Calculated properties

- La2AgAuIn2Ga4 [C2], (001)-plane biaxial strain: +0.8%: PET-OMat-S (machine-learned potential) E_strained − E_unstrained 1.098 meV/atom, mean biaxial stress (tension positive) 0.970 GPa
- Pb7S5Se2 [R3m]: PET-OMAD-S (machine-learned potential) average volume per atom 27.4 Å³/atom
- Ge5SSeTe3 [Cm], (001)-plane biaxial strain: -1%: r2SCAN meta-GGA frequency of the lowest Γ-point optical mode (negative values denote imaginary frequencies) 39.28 1/cm
- cubic strontium chloride: PET-OMAD-S (machine-learned potential) average volume per atom 27.5 Å³/atom [experiment: volume 28.23 Å³/atom (diffraction)]
- SnGeSi2O8 [C2/m]: LAK computed minimum vertical band gap 3.566 eV
- magnesium cadmium zinc oxide Mg2CdZnO4 [R3m], +2% uniaxial strain parallel to [0001]: DFT (PBEsol) E_strained − E_unstrained 3.023 meV/atom, uniaxial stress (tension positive) 5.033 GPa
- BaZnGa [Imm2], on the lattice of SrZnGa: HSE06 hybrid DFT DOS within ~0.2 eV of E_F 0.369 states/eV per atom
- Zn3PI3 [Pm], -3.6% uniaxial strain parallel to [100]: r²SCAN+D4 frequency of the lowest Γ-point optical mode (negative values denote imaginary frequencies) 37.48 1/cm, mean clamped-ion dielectric constant 5.516, orientationally averaged refractive index in the long-wavelength limit 2.349
- titanium molybdenum tantalum silicide TiMo2TaSi4 [Pmm2], +1.5% uniaxial strain parallel to [010]: r2SCAN meta-GGA (remark: without LO-TO splitting) highest optical phonon frequency at Γ 410 1/cm
- Ba3Lu4O9 [R3], +0.75% uniaxial strain along [1-100]: DFT (PBEsol) average volume per atom 15.9 Å³/atom [experiment: unstrained Ba3Lu4O9 (R3): volume 16.24 Å³/atom (diffraction)]
- iron gallium silicide FeGa2Si [P6_3/mmc]: HSE06 hybrid DFT average volume per atom 13.3 Å³/atom
- CdTl4P4S [R3m], at 1 GPa: SevenNet-l3i5 (machine-learned potential) average volume per atom 27.6 Å³/atom
- hafnium manganese cobalt germanide HfMnCoGe [F-43m]: PET-OMat-S (machine-learned potential) polycrystalline longitudinal sound velocity 5.368 km/s, polycrystalline transverse sound velocity 2.885 km/s, elastic Debye temperature θ_D 402.6 K
- Pd7Zn [I4/mmm]: PET-OMAD-S (machine-learned potential) stiffness matrix element C44 79.19 GPa, Poisson's ratio (Hill) 0.381, polycrystalline longitudinal sound velocity 4.604 km/s, polycrystalline transverse sound velocity 2.022 km/s, elastic Debye temperature θ_D 279.7 K
- TaNiGa intermetallic [F-43m], (001) biaxial strain, ε_∥ = +2%, ε_⊥ = 0: B1WC computed band-gap energy 0.66 eV
- LuZnAl [Imma]: PET-OMAD-S (machine-learned potential) frequency of the lowest Γ-point optical mode (negative values denote imaginary frequencies) 94.65 1/cm
- MoCu intermetallic [P6_3/mmc]: PET-MAD-S 1.6 (machine-learned potential) average volume per atom 15.0 Å³/atom
- potassium gold copper sulfide K2AuCuS2 [C2/m]: HSE06 hybrid DFT (remark: doubtful: it includes the strain energy of another functional's geometry) formation energy per atom -0.83 eV per atom
- NiAu intermetallic [P4/nmm], under an applied pressure of 2 GPa: WC net spin moment 0.25 μB per atom
- PtPbAsO6 [P312]: HSE03 (remark: without LO-TO splitting) highest optical phonon frequency at Γ 666 1/cm
- scandium yttrium nitride Sc5Y3N8 [P4mm]: HSE06 hybrid DFT average volume per atom 12.6 Å³/atom
- calcium cadmium telluride Ca2CdTe3 [P-3m1]: r2SCAN meta-GGA (remark: doubtful: two programs disagree under PBEsol) optical birefringence (extraordinary minus ordinary) -0.046
- ordered Na0.5Li1.5Se [P-4m2]: HSE06 hybrid DFT (remark: doubtful: it includes the strain energy of another functional's geometry) formation energy per atom -1.30 eV per atom
- ScHfZr3 intermetallic [Cm], (001) biaxial strain, ε_∥ = +2.4%, ε_⊥ = 0: r²SCAN+rVV10+SOC DOS within ~0.2 eV of E_F 1.475 states/eV per atom